PBE0 predicts that YbAgGe (No. 189) has a magnetic moment per atom of 0.00 μB/atom.
PBE gives L10 TiRh a magnetic moment per atom of 0.00 μB/atom.
rVV10 gives FeB-type LaSi a magnetic moment per atom of 0.00 μB/atom.
vdW-DF-cx gives beta-MnS (F-43m) (remark: in its own antiferromagnetic order) a magnetic moment per atom of 0.00 μB/atom.
rVV10 predicts that C15 LaRh₂ (No. 227) has a magnetic moment per atom of 0.00 μB/atom.
LAK gives Mn₃Si (No. 225) (remark: in its own antiferromagnetic order) a magnetic moment per atom of 0.00 μB/atom.
LDA predicts that EuIrGe₃ (No. 107) (remark: in its own antiferromagnetic order) has a magnetic moment per atom of 0.00 μB/atom. Experiment gives it a saturation moment per atom of 1.4 μB (single crystal, in a saturating field, high-field magnetization).
LAK gives Pd₂Si (No. 189) a magnetic moment per atom of 0.00 μB/atom.
MS2 predicts that Th3P4-type Nd₃Te₄ (remark: 4f moments left out) has a magnetic moment per atom of 0.00 μB/atom.
r2SCANh predicts that hcp Tb (No. 194) (remark: 4f moments left out) has a magnetic moment per atom of 0.68 μB/atom. In experiments on it, the saturation moment per atom is 9.34 μB (low-temperature saturation magnetization).
r2SCANh gives full-Heusler Co₂MnSn (remark: in its own antiferromagnetic order) a magnetic moment per atom of 0.00 μB/atom. In experiments on it, the saturation moment per atom is 1.27 μB (saturation magnetisation).
HSE06 gives C14 YOs₂ a magnetic moment per atom of 0.10 μB/atom.
AM05 gives sphalerite-type CuF a magnetic moment per atom of 0.00 μB/atom.
PBE predicts that gadolinium orthoferrite (GdFeO₃) (remark: in its own antiferromagnetic order) has a magnetic moment per atom of 0.00 μB/atom. Experimentally, GdFeO3 (Pnma) has a saturation moment per atom of 0.0098 μB (orthoferrite, in a saturating field, weak ferromagnetic moment of canted antiferromagnet).
r2SCAN0 predicts that FeSiO3 (Pbca) (remark: in its own antiferromagnetic order) has a magnetic moment per atom of 0.00 μB/atom.
PBEsol gives MgFe₂O₄ (No. 74) a magnetic moment per atom of 0.04 μB/atom. Experiment gives MgFe2O4 (spinel, Fd-3m) a saturation moment per atom of 0.157 μB.
BEEF-vdW gives A-type Ce₂O₃ (remark: in its own antiferromagnetic order) a magnetic moment per atom of 0.00 μB/atom.
r²SCAN predicts that BaCuB₂O₅ (No. 5) has a magnetic moment per atom of 0.11 μB/atom.
LAK predicts that body-centered cubic V (remark: in its own antiferromagnetic order) has a magnetic moment per atom of 0.00 μB/atom.
MS2 predicts that C15 ZrMo₂ has a magnetic moment per atom of 0.00 μB/atom.
r2SCAN+D4 predicts that Eu3Fe5O12 (Ia-3d) has a magnetic moment per atom of 0.65 μB/atom. When it is measured, the saturation moment per atom is 0.139 μB (garnet).
LAK gives GdAs (No. 225) (remark: in its own antiferromagnetic order) a magnetic moment per atom of 0.00 μB/atom.
r²SCAN gives CrF₃ (No. 167) (remark: in its own antiferromagnetic order) a magnetic moment per atom of 0.00 μB/atom.
r2SCAN0 gives La4Ni3O10 (Cmce) a magnetic moment per atom of 0.24 μB/atom.